Cs2AgBi in No. 63
functional: PBE
cell length a: 11.93 angstrom
lattice parameter b: 8.642 angstrom
c-axis lattice parameter: 7.148 angstrom
density ρ: 5.251 g/cm3
mean nearest-neighbour distance: 3.386 angstrom
avg. distance from Ag to its 2 NNs: 2.808 angstrom

ordered GaSe0.5S0.5, sheet
functional: LDA
remark: doubtful
VBM depth below vacuum: 6.1 eV

Fe3Ni in No. 123
functional: rSCAN
remark: doubtful: it includes the strain energy of another functional's geometry
formation energy per atom: 0.0 eV/atom

NbMoNi6 in No. 25, superlattice with a 1 + 1 repeat
functional: PBE
avg. distance from Mo to its 12 NNs: 2.574 angstrom

Ge2SnSiO8 in No. 1, superlattice with a 2 + 2 repeat
functional: HSE03
calculated bandgap: 4.5 eV

ordered Hf1.5Zr1.5O in No. 150, superlattice with a 1 + 1 repeat
functional: RPBE
density of states N(E) averaged over approximately E_F ± 0.4 eV: 0.601 states/eV per atom

SiSe2 in No. 122
functional: PW91
electron effective mass: 0.54 m_e

WReP2 in Pmm2
functional: r2SCAN
calculated bandgap: 0.0 eV

HfSeTe, sheet
functional: PBE+rVV10L
remark: doubtful: it includes the strain energy of another functional's geometry
formation energy per atom: -1.0 eV/atom

VS2, sheet, 2L, θ = 0°, S-over-hollow registry
functional: PBE+D3(BJ)
magnetic moment per atom: 0.3 μ_B/atom

WSeTe, sheet, bilayer, 180° twist, Te on top of W
functional: HSE06@PBE
calculated bandgap: 1.3 eV

TiRuPtCu in No. 47
functional: PBE
remark: doubtful
density of states N(E) averaged over approximately E_F ± 0.4 eV: 0.700 states/eV per atom

stannite Cu2MnSnSe4 in No. 121
functional: RPBE
magnetic moment per atom: 0.6 μ_B/atom

anatase HfO2 in I41/amd
functional: PBE
remark: doubtful
cell volume per atom: 14 Å3/atom
experiment: HfO2 (P21/c): volume 11.53 Å³/atom (diffraction)

Ag2AlInTe4 in No. 17, superlattice with a 2 + 2 repeat
functional: LDA
cell volume per atom: 30 Å3/atom

NaLiSb2Se4 in No. 25, superlattice with a 1 + 1 repeat
functional: revTPSS
formation energy per atom: -0.7 eV/atom

Cd2MgZnSeTe3 in Pmm2, 2 + 2 superlattice
functional: HSE06@PBE
calculated bandgap: 1.6 eV

TiTaMo2 in C2/m
functional: LDA
remark: doubtful: it includes the strain energy of another functional's geometry
formation energy per atom: -0.1 eV/atom

IrPt2Cu3 in No. 156
functional: PBE
density of states N(E) averaged over approximately E_F ± 0.4 eV: 0.802 states/eV per atom
spin polarisation of the electronic states near the Fermi level: -2.99 %
largest local spin magnetic moment μ_spin: 0.403 Bohr magnetons

MgSnO3 in No. 8
functional: LDA
remark: doubtful: it includes the strain energy of another functional's geometry
formation energy per atom: -2.1 eV/atom

MgZnCd2O4 in No. 8, superlattice with a 1 + 1 repeat
functional: MACE-MPA-0 (machine-learned potential)
G_VRH: 26.56 GPa
Young's modulus E in the Hill approximation: 73.17 GPa
maximum zone-centre vibrational frequency of the computational cell: 508.0 cm⁻¹
VRH Poisson's ratio: 0.378
speed of sound (longitudinal, polycrystalline): 4.986 km/s
transverse acoustic velocity v_T in polycrystalline form: 2.211 km/s

IrPd in No. 47, superlattice with a 3 + 3 repeat
functional: PET-OMAD-S (machine-learned potential)
cell volume per atom: 14 Å3/atom

RbO in Immm
functional: HSE06@PBE
calculated bandgap: 3.6 eV

ordered In0.5Ga0.5S, sheet, bilayer, 180° twist, S on top of In
functional: PBEsol+D3(BJ)
calculated bandgap: 1.3 eV